Compound  Symmetry  System  Method  Remark  Result  experimental value
2H-chromium diselenide  -  neutral Bᵢ defect, in-plane strain: +1% biaxial, plane: (0001), cell size: 24 atoms, μ_Se at the Se-rich limit  r²SCAN  doubtful: it includes the strain energy of another functional's geometry  formation energy 1.5 eV  -
tetragonal Ba₂SO  P4/mmm  -  r2SCAN+D3(BJ)  doubtful: it includes the strain energy of another functional's geometry  energy relative to the composition-weighted average of BaO and BaS in their Fm3̄m forms 226.9 meV atom⁻¹  -
orthorhombic caesium triiodide  Pnma  (010)-oriented surface, film thickness 10.2 Å  LDA  -  EA 4.0 eV  -
cubic CaMg₄Y  F4̄3m  Mn(Mg) defect, 1 out of 16  PBEsol  -  density of states N(E) averaged over approximately EF ± 0.4 eV 0.857 states/eV per atom; spin polarization near EF -9.47 %; maximum spin magnetic moment on a single atom 3.807 Bohr magnetons  -
hexagonal ScCuSi  P6̄2m  -  r²SCAN  doubtful: it includes the strain energy of another functional's geometry  formation energy -0.7 eV/atom  -
trigonal Mg₆O₄SeS  P3̄m1  Br(S) defect, 1 out of 4  LDA  -  density of states N(E) averaged over approximately EF ± 0.4 eV 0.053 states/eV per atom  -
wurtzite indium monoantimonide  -  -  SCAN  doubtful: it includes the strain energy of another functional's geometry  formation energy -0.2 eV/atom  InSb (zincblende, F-43m): formation enthalpy -30.5 kJ/mol (300 K)
monoclinic gallium sesquioxide  -  (100)-oriented surface, film thickness 17.7 Å  PBE+D3(BJ)  -  EA 4.5 eV  electron affinity 4 eV (single crystal, (100) face, photoemission spectroscopy)
monoclinic K₄Ta₂Sb₂O₁₁N  Pm  two solute atoms far from each other  PET-OMat-S (machine-learned potential)  -  binding energy Eb of the defect pair (negative for attraction) 0.039 eV  -
wurtzite cadmium(II) telluride  -  (101̄0)-oriented surface, film thickness 8.1 Å  AM05  doubtful: it includes the strain energy of another functional's geometry  E_surf 0.2 J m⁻²  -
monoclinic ScAl₂N₃  Cm  -  LDA  -  crystallographic density Dx 3.444 g/cm3; ⟨dNN⟩ 1.905 Å; unit-cell edge length a 11.47 Å; length of lattice vector b 3.216 Å; c 7.523 Å; conventional unit cell angle β 101.5 degrees  -
monoclinic TaZrSe₄  C2/c  Al(Zr) defect, dopant: Al, 16.7%  PBE+D3(BJ)  -  density of states N(E) averaged over approximately EF ± 0.4 eV 0.366 states/eV per atom  -
trigonal TaVC  P3m1  O(C) defect, 1 out of 9  r²SCAN  doubtful: it includes the strain energy of another functional's geometry  substitution energy -2.0 eV  -
rhombohedral InGa₃AlP₅  R3m  (112̄0)-oriented surface, film thickness 5.9 Å  r²SCAN  -  ionization potential 5.7 eV  -
hexagonal tungsten monocarbide  P6₃mc  (112̄0)-oriented surface, film thickness 9.4 Å  PBE  -  density of states N(E) averaged over approximately EF ± 0.2 eV 0.497 states/eV per atom  -
LaRu3B2  P6/mmm  -  PBE  -  volume 14 Å³ per atom  volume 13.63 Å³/atom (diffraction)
TaTi3Si4  Pmmm  -  PBEsol  -  density of states N(E) averaged over approximately EF ± 0.4 eV 0.586 states/eV per atom  -
rhombohedral copper chromium diselenide  R3m  (112̄0)-oriented surface, film thickness 7.3 Å  r²SCAN  -  magnetization M 0.8 μB per atom  -
orthorhombic GeSiO₄  C222₁  (110)-oriented surface, film thickness 10.0 Å  PBEsol  -  calculated energy band gap 3.8 eV  -
rhombohedral Al₂PAs  R3m  Ga(Al) defect (next to 1 As and 3 P), 1 out of 14  PET-OMat-S+D3(BJ) (machine-learned potential)  -  substitution energy 0.3 eV  -
cubic diamond (carbon)  -  (111)-oriented surface, H-terminated 4.1 Å slab  PBE+D3(BJ)  doubtful  calculated energy band gap 3.9 eV  bulk C (diamond, Fd-3m): band gap 5.45 eV (298 K)
Sc2InN3  Immm  -  PBE  -  formation energy -1.1 eV/atom  -
BiSbO₂Br₂  -  free-standing 2D crystal  PBEsol  -  EA 4.9 eV  -
La8O8TeSSe2  C2/m  -  PBE  -  hole effective mass (harmonic mean over directions) 0.834 m0  -